DFT results

Cu3Au-type PtCu3, +3% uniaxial deformation along [110] by BLYP (remark: without LO-TO splitting) -> highest Γ-point phonon frequency 209 cm^-1
orthorhombic NbPt2 [Cmcm] by SevenNet-0 (machine-learned potential) -> enthalpy of formation -0.7 eV atom⁻¹
trigonal HfSnS2Se2 [P-3m1] by PET-MAD-S 1.6+D3(BJ) (machine-learned potential) -> G_VRH 25.36 GPa, Young's modulus (Voigt–Reuss–Hill average) 63.10 GPa, elastic stiffness constant C11 123.3 GPa, elastic stiffness constant C12 34.25 GPa, elastic stiffness constant C13 10.81 GPa, elastic stiffness constant C33 52.35 GPa
hexagonal FrScTe2 [P6_3/mmc] by DFT-LDA -> computed electronic band gap 0.6 eV
orthorhombic WPO4 [Amm2] by PET-OMAD-S (machine-learned potential) -> V/N 16 Å^3/atom
cubic ordered Cd0.25Hg0.75S [P-43m] by GGA-PBEsol -> V/N 25 Å^3/atom
orthorhombic BaZnTe2O7 [Ama2], at 5 GPa by r²SCAN -> lowest optical-branch frequency at the BZ center (negative for an imaginary mode) 64.81 cm^-1, mean clamped-ion dielectric constant 4.082, isotropically averaged refractive index n(λ → ∞) 2.020
stannite Cu2MnGeSe4 by PET-OMat-S (machine-learned potential) -> enthalpy of formation -0.3 eV atom⁻¹
orthorhombic tungsten monophosphide, +3% (001) biaxial strain by r²SCAN -> V/N 15 Å^3/atom [measured: unstrained WP (Pnma): volume = 14.39 Å³/atom (diffraction)]
trigonal ordered W0.5Mo0.5Al5 [P312] by r2SCAN+rVV10 -> V/N 15 Å^3/atom
monoclinic tricalcium tungstate [C2/m] by GGA-PBEsol -> mean clamped-ion dielectric constant 4.419, isotropically averaged refractive index n(λ → ∞) 2.102
trigonal Ba2SrTiSn2O9 [P-3m1] by LDA+U -> V/N 13 Å^3/atom